Simulation summary

NbSTe, sheet by GGA-PBE → mean nearest-neighbour distance 2.574 Å, vertical distance between the top and bottom atoms 3.963 Å, a 3.457 Å, unit-cell parameter b 18.36 Å, ⟨d⟩ from the Nb site to its 6 NNs 2.656 Å
cubic LaAlO3 (space group Pm-3m, #221), uniaxial strain ∥ [110]: +3%, transverse dimensions constant by GW (G0W0 from PBE) → computed minimum vertical band gap 4.631 eV [measured: unstrained LaAlO3 (perovskite, R-3c): band gap 5.6 eV]
Pd (space group Fm-3m) by r2SCAN meta-GGA → electronic DOS in a window of about ±0.2 eV centered on the Fermi energy 2.066 states/eV per atom, mean Fermi velocity ⟨v_F⟩ 2.893 10⁵ m/s
L12 MnPt3, under an applied pressure of 6 GPa by r2SCAN meta-GGA → net spin moment 1.15 μ_B/atom [measured: MnPt3 (Cu3Au type, Pm-3m) at ambient pressure: saturation moment per atom 1.03 μB (77 K)]
SnPbSeTe (space group P4/mmm, #123), +1.5% axial strain in the [001] direction by rev-vdW-DF2 → E_strain 2.369 meV/atom, stress along the uniaxial loading direction (positive for tension) 1.522 GPa
orthorhombic OsB2 (space group Pmmn) by SCAN → computed bandgap energy 0.00 eV [measured: band gap 0 eV (a metal, no gap)]
SiSn (space group Pmma, #51) by GFN1-xTB (tight binding) → bulk elastic modulus 70 GPa
Fe6CoPt (space group P4/mmm, #123), +1.6% (100) biaxial strain by PW91 → net spin moment 2.26 μ_B/atom
4H-Ge, +2.4% (0001) biaxial strain by TPSS → min. optical phonon freq. at Γ (imag. as negative) 44.49 cm-1
InScO3 (space group R3c) by GGA-PBEsol → formation energy -2.60 eV per atom
W4CrN5 (space group I4/m, #87), under an applied pressure of 3 GPa by vdW-DF2 → net spin moment 0.32 μ_B/atom
NiAuGe2 (space group Pmn2_1, #31) by RPBE (remark: doubtful: it includes the strain energy of another functional's geometry) → formation energy 0.00 eV per atom